{"compound": "MgScB4 (magnesium scandium boride)", "space_group": "Pmma, no. 51", "system": "periodic 2/2 multilayer", "method": "LDA (VWN)", "density of states within about 0.4 eV of the Fermi level [states/eV per atom]": 0.194}
{"compound": "CaMg5P4 (calcium magnesium phosphide)", "space_group": "P-3m1, no. 164", "system": "(0001) biaxial strain, ε = +1.6%", "method": "r2SCAN+D3(BJ)-ATM", "calculated smallest direct gap [eV]": 2.431}
{"compound": "SiSSe", "space_group": "Ima2, no. 46", "method": "HSE06+D3", "lattice constant a [Å]": 5.681, "lattice constant b [Å]": 10.47, "lattice constant c [Å]": 5.716, "density [g/cm³]": 2.718, "mean distance to the nearest neighbour [Å]": 2.177, "shortest distance from Se to its first shell of neighbours [Å]": 2.268, "measured": "SiSSe (phase not stated): density 2.67 g/cm³ (orthorhombic, shock-synthesised, X-ray density)"}
{"compound": "PNO", "space_group": "P32, no. 145", "method": "MS1", "volume [Å³ per atom]": 11.3}
{"compound": "HfGeO4", "space_group": "Cmmm, no. 65", "system": "(001) biaxial strain, ε = +3%", "method": "DFT-r2SCAN", "lattice constant a [Å]": 6.681, "lattice constant b [Å]": 6.822, "lattice constant c [Å]": 2.994, "density [g/cm³]": 7.670, "mean distance to the nearest neighbour [Å]": 1.965, "shortest distance from O to its first shell of neighbours [Å]": 1.948}
{"compound": "tetragonal BaO2", "space_group": "I4/mmm", "method": "r2SCAN+D3(BJ)-ATM", "remark": "without LO-TO splitting", "highest zone-center phonon frequency [cm⁻¹]": 911, "measured": "highest zone-centre phonon 843 cm⁻¹ (powder, Raman)"}
{"compound": "intermetallic YHfAl6", "space_group": "P-6m2, no. 187", "method": "DFT-PBEsol", "bulk modulus [GPa]": 93}
{"compound": "Sc6Sn2C", "space_group": "Fm-3m", "method": "DFT-r2SCAN", "electron-phonon coupling constant λ": 0.409, "electrons' mean free path at 300 K [nm]": 3.052}
{"compound": "ZrRhAs (zirconium rhodium arsenide)", "space_group": "F-43m, no. 216", "method": "MS2", "mean electron effective mass [electron masses]": 0.32}
{"compound": "Pb2ZnSn2S5 (lead zinc tin sulfide)", "space_group": "R-3m, no. 166", "system": "in the Pb2CdSn2S5 lattice", "method": "DFT-PBEsol", "density of states within about 0.2 eV of the Fermi level [states/eV per atom]": 0.031}
{"compound": "GdScCu2O2Te2", "space_group": "P4mm", "method": "DFT-HSE06", "remark": "doubtful", "hole mass (harmonic mean over directions) [m_e]": 0.440}
{"compound": "Au5Tl", "space_group": "Cmmm", "method": "DFT-r2SCAN", "volume [Å³ per atom]": 18.8}
{"compound": "LiSr2CuO4 (lithium strontium copper oxide)", "space_group": "P4/mmm, no. 123", "method": "SevenNet-l3i5 (machine-learned potential)", "formation energy [eV per atom]": -1.95}
{"compound": "MgCdSi2As4", "space_group": "I-4", "system": "+2.4% uniaxial strain along [110]", "method": "DFT-PBEsol", "remark": "doubtful", "static dielectric constant": 14.3}
{"compound": "MoCd4", "space_group": "Im-3m", "method": "DFT-PBEsol", "calculated band gap [eV]": 0.00}
{"compound": "WCo3AlCu", "space_group": "I4/mmm", "method": "PET-OMat-S (machine-learned potential)", "volume [Å³ per atom]": 12.0}